{"compound": "Sc2In3AlN6", "space_group": "Pm", "system": "-1% uniaxial strain along [100]", "method": "SevenNet-l3i5 (machine-learned potential)", "energy relative to the unstrained structure [meV per atom]": 0.892, "longitudinal stress in uniaxial tension (+) or compression (−) [GPa]": -2.407}
{"compound": "In2BSb3", "space_group": "I-4m2", "method": "LDA", "elastic stiffness coefficient c33 [GPa]": 94.45, "elastic stiffness coefficient c44 [GPa]": 32.81}
{"compound": "orthorhombic PbBr2", "space_group": "Pnma", "system": "+1% uniaxial strain along [100]", "method": "rev-vdW-DF2", "length of lattice vector a [Å]": 7.615, "lattice parameter b [Å]": 4.450, "lattice parameter c [Å]": 12.97, "ρ_calc [g/cm^3]": 5.548, "average nearest-neighbor distance ⟨dNN⟩ [Å]": 3.056, "shortest Pb–X distance (X in the first shell) [Å]": 3.055, "measured": "unstrained PbBr2 (orthorhombic, Pnma): density 6.69 g/cm³ (298 K)"}
{"compound": "cubic GaSb", "space_group": "Pa-3", "method": "r²SCAN", "remark": "doubtful: it includes the strain energy of another functional's geometry", "total energy with respect to the P4/mmm structure [meV per atom]": -378.3}
{"compound": "L12 NbRu3", "space_group": "Pm-3m", "system": "at 7.5 GPa", "method": "r²SCAN+rVV10", "atomic volume [Å³ per atom]": 14.1}
{"compound": "monoclinic RbLaMn4As4", "space_group": "C2/m", "system": "+2.25% shear strain between [010] and [001]", "method": "PBE", "net magnetization [μ_B/atom]": 0.00}
{"compound": "Sc6GaN7", "space_group": "R-3m", "method": "PET-OMAD-S+D3(BJ) (machine-learned potential)", "Voigt–Reuss–Hill shear modulus [GPa]": 145.8, "aggregate Young's modulus Y (VRH) [GPa]": 357.0, "elastic stiffness coefficient c11 [GPa]": 437.0, "elastic stiffness coefficient c12 [GPa]": 113.7, "elastic stiffness coefficient c13 [GPa]": 102.8, "elastic stiffness coefficient c33 [GPa]": 429.0}
{"compound": "monoclinic MgHg3Zn4S8", "space_group": "Pm", "system": "+0.75% uniaxial strain along [100]", "method": "SevenNet-0 (machine-learned potential)", "energy relative to the unstrained structure [meV per atom]": 0.223, "longitudinal stress in uniaxial tension (+) or compression (−) [GPa]": 0.416}
{"compound": "rhombohedral VWN2", "space_group": "R-3m", "system": "at 10 GPa", "method": "PBEsol", "remark": "doubtful", "D(E) averaged from about 0.2 eV below to about 0.2 eV above EF [states/eV per atom]": 0.718, "Fermi velocity averaged over the Fermi surface [10⁵ m/s]": 3.899}
{"compound": "hexagonal BaTiO3", "space_group": "P6_3/mmc", "method": "PBE", "ρ_calc [g/cm^3]": 5.109, "average nearest-neighbor distance ⟨dNN⟩ [Å]": 2.172, "length of lattice vector a [Å]": 5.859, "lattice parameter c [Å]": 5.099, "mean distance d_avg of the 2 nearest atoms from the O site [Å]": 1.982, "measured": "BaTiO3 (phase II): density 6.02 g/cm³ (calculated density, as from X-ray cell)"}
{"compound": "rhombohedral GeBi2S2Te2", "space_group": "R3m", "method": "r²SCAN+rVV10", "remark": "doubtful: it includes the strain energy of another functional's geometry", "E_form [eV per atom]": -0.22}
{"compound": "tetragonal Bi2VAsO8", "space_group": "I-4", "method": "PBEsol", "computed Eg^dir [eV]": 2.389}
{"compound": "tetragonal TlGaO2", "space_group": "P4mm", "method": "rev-vdW-DF2", "remark": "doubtful", "hole effective mass (harmonic mean over directions) [m₀]": 1.184}
{"compound": "ScGaAlN3", "space_group": "I4mm", "system": "on the lattice of ScInAlN3", "method": "PBEsol", "remark": "doubtful", "hole effective mass (harmonic mean over directions) [m₀]": 0.299}
{"compound": "M'-GdTaO4", "method": "PBEsol", "atomic volume [Å³ per atom]": 12.5, "measured": "volume 12.61 Å³/atom (diffraction)"}
{"compound": "cubic TaRu3", "space_group": "Pm-3m", "method": "PET-OMat-S (machine-learned potential)", "remark": "without LO-TO splitting", "ω_max(Γ) [cm^-1]": 188}